Computed values

compound	symmetry	system	theory	remark	top zone-centre optical mode [1/cm]	expt.
rhombohedral ScIn2AlO6 (scandium indium aluminum oxide)	R3, rhombohedral	-	SevenNet-l3i5+D3(BJ) (machine-learned potential)	without LO-TO splitting	652	-
rhombohedral ZrGe4SiN8	R3m, rhombohedral	-	PET-OMAD-S (machine-learned potential)	without LO-TO splitting	945	-
trigonal SiGe	P-3m1, trigonal	+4.5% biaxial strain in the (0001) plane	GFN1-xTB (tight binding)	without LO-TO splitting	340	Si0.5Ge0.5 (diamond-type random alloy, Fd-3m): highest zone-centre phonon 490 cm⁻¹ (film, 300 K, Raman scattering)
ScInN2	R-3m	-	PET-MAD-S 1.6+D3(BJ) (machine-learned potential)	without LO-TO splitting	616	-
cubic diamond (carbon)	-	-	PET-MAD-S 1.6 (machine-learned potential)	without LO-TO splitting	1264	highest zone-centre phonon 1332 cm⁻¹ (diamond, single crystal, Raman)
Pt2NiCu3	Cm	-	EAM (force field)	without LO-TO splitting	265	-
rhombohedral Al2AsSb	R3m, rhombohedral	-	GGA-PBEsol	without LO-TO splitting	362	-
rhombohedral Cd2BiTaO6 (cadmium bismuth tantalum oxide)	R-3, rhombohedral	-	MACE-MPA-0 (machine-learned potential)	without LO-TO splitting	698	-
rhombohedral PdAuZn2Ge2 (palladium gold zinc germanide)	R3m, rhombohedral	-	PET-OMat-S (machine-learned potential)	without LO-TO splitting	182	-
trigonal NbWS3Se	P3m1, trigonal	-	GFN1-xTB (tight binding)	without LO-TO splitting	433	-
rhombohedral aluminum carbide	R-3m, rhombohedral	+2.4% biaxial strain in the (11-20) plane	GGA-PBE	without LO-TO splitting	786	Al4C3 (R-3m): highest zone-centre phonon 864 cm⁻¹ (the highest of six Raman-active modes, at room temperature, by Raman spectroscopy, on a powder)
tetradymite-type Sb2SeTe2	R-3m	+1.6% biaxial strain in the (0001) plane, other dimensions held	PBE+D3(BJ)	without LO-TO splitting	174	unstrained Sb2SeTe2 (rhombohedral tetradymite-type, R-3m): highest zone-centre phonon 168 cm⁻¹ (300 K, polarised micro-Raman)
TaGe2	I4/mmm	-	PET-OMat-S (machine-learned potential)	without LO-TO splitting	207	-
zincblende cadmium telluride	F-43m, cubic	-	GGA-PBEsol	without LO-TO splitting	143	highest zone-centre phonon 141 cm⁻¹ (Raman scattering)
NaTl-type GaLi	-	on the lattice of LiAl	MACE-MPA-0 (machine-learned potential)	without LO-TO splitting	320	-
rhombohedral MgZnO2 (magnesium zinc oxide)	R3m, rhombohedral	+2.4% biaxial strain in the (0001) plane, other dimensions held	r²SCAN+D3(BJ)-ATM	without LO-TO splitting	533	-